Computed values

Experimentally, MoTe2 (P63/mmc) has an ionisation energy of 4.9 eV ((0001) face, photoemission). HSE06@PBE predicts that a sheet of 3R-MoTe2 (R3m) (2 layers) (remark: doubtful) has an ionization potential (IP) of 4.88 eV.
DFT (r2SCAN) predicts that a free-standing 2D crystal of 3R-molybdenum diselenide (R3m, no. 160) (number of layers: 2) has an electron band mass of 0.68 m_e.
Experiment gives HfSiO4 (I41/amd) a volume of 10.73 Å³/atom (diffraction). MACE-MPA-0+D3(BJ) (machine-learned potential) gives hafnium silicate (Ima2, no. 46) a mean atomic volume of 25.3 Å^3/atom.
rev-vdW-DF2 predicts that a (100)-oriented slab of platinum digermanide (t ≈ 12 Å, outermost Ge atoms replaced with Al) has a calculated bandgap energy of 0.00 eV.
DFT (PBE) gives a hafnium-on-calcium substitution (Hf_Ca) in C15 Pt2Ca (site fraction 1/8) an energy of substitution of 1.00 eV.
PW91 gives the (11-20) surface of PbSiC2 (P3m1) (3.4 Å film) a conduction band minimum below the vacuum level of 4.27 eV.
DFT (r2SCAN) predicts that SnHf2GeO8 (Immm, no. 71) has a calculated widest band gap in the vicinity of the Fermi level of 2.692 eV and a calculated ε(lowest unoccupied) − ε(highest occupied) of 2.692 eV.
DFT (PBE) predicts that Nb6Si2CN3 (Amm2) has a ΔEf of -0.39 eV per atom.
DFT (r2SCAN) gives the (110) surface of Heusler TiCo2Sn (Fm-3m) (4.2 Å film) (remark: doubtful) a work function of 4.27 eV.
DFT (PBEsol) predicts that the (11-20) surface of Ga2La (P6/mmm, no. 191) (10.7 Å thick) has a work function of 3.88 eV.
HSE06@PBE predicts that a free-standing 2D crystal of Sn3MgO4 (Cm, no. 8) (1 monolayer) has a calculated direct gap Eg,dir of 1.093 eV.
HSE06@PBE predicts that a free-standing 2D crystal of antimony phosphate (P21/m, no. 11) (1 monolayer) has a calculated direct gap Eg,dir of 6.083 eV.